Within GGA-PBEsol, titanium monosulfide (TiS) (space group P-6m2, hexagonal) (under +1.5% shear between [1-100] and [0001]) is found to have a density of states within about 0.2 eV of the Fermi energy of 0.190 states/eV per atom, a mean Fermi speed of 2.218 10⁵ m/s, an E(ε) − E(0) of 1.608 meV/atom and a shear stress of 2.402 GPa.
Within GGA-PBEsol, CaPdGa2Ge (space group I4mm, tetragonal) is found to have a density of states within about 0.2 eV of the Fermi energy of 0.332 states/eV per atom, a Hill shear modulus of 30.19 GPa, a Young's modulus E in the Hill approximation of 80.36 GPa, an elastic modulus C11 of 111.9 GPa, an elastic modulus C12 of 38.89 GPa and an elastic modulus C13 of 76.03 GPa.
NaPt3B (space group P6/mmm) was studied in r²SCAN, where its density of states within about 0.2 eV of the Fermi energy equals 0.281 states/eV per atom.
BaGe2 (space group I41/amd) (on the lattice of BaSi2) was studied in PBEsol+SOC, where its density of states within about 0.2 eV of the Fermi energy equals 0.321 states/eV per atom.
Within BLYP, Nb3Au2 (space group I4/mmm, tetragonal) (uniaxial strain ε = +3% along [100]) is found to have a density of states within about 0.2 eV of the Fermi energy of 0.745 states/eV per atom, an E(ε) − E(0) of 6.118 meV/atom and a uniaxial stress (tension positive) of 3.426 GPa.
Within r²SCAN, orthorhombic ruthenium diboride (+0.5% biaxial strain parallel to (100)) is found to have a density of states within about 0.2 eV of the Fermi energy of 0.187 states/eV per atom, an E(ε) − E(0) of 0.923 meV/atom and a mean in-plane stress (negative in compression) of 3.324 GPa.
Experiment gives unstrained CrPt3 (Pm-3m) an ordered moment of 2.88 μB (for Cr, polarized neutron diffraction). Within SCAN, CrPt3 (space group Pm-3m) (on the lattice of CrAu3) is found to have a density of states within about 0.2 eV of the Fermi energy of 1.497 states/eV per atom, a mean Fermi speed of 2.832 10⁵ m/s, a spin polarization around the Fermi energy of 48.94 % and a highest spin moment of any atom of 3.471 μB.
BaSbBi (space group Cmmm, orthorhombic) (external pressure of 4.5 GPa) was studied in DFT-LDA (remark: doubtful), where its density of states within about 0.2 eV of the Fermi energy equals 0.352 states/eV per atom.
InGa4N4Sb (space group R3m) was studied in DFT-LDA (remark: doubtful), where its density of states within about 0.2 eV of the Fermi energy equals 0.141 states/eV per atom.
Within SCAN+rVV10, Ta2V3Cr (space group R-3m) is found to have a density of states within about 0.2 eV of the Fermi energy of 0.673 states/eV per atom.
Within WC, SrRu2As2 (space group I4/mmm) is found to have a density of states within about 0.2 eV of the Fermi energy of 0.359 states/eV per atom.
Within HSEsol, Zr2N (space group I41/amd) (+3% biaxial strain in the (001) plane) is found to have a density of states within about 0.2 eV of the Fermi energy of 0.365 states/eV per atom, an E(ε) − E(0) of 33.80 meV/atom and a mean in-plane stress (negative in compression) of 10.47 GPa.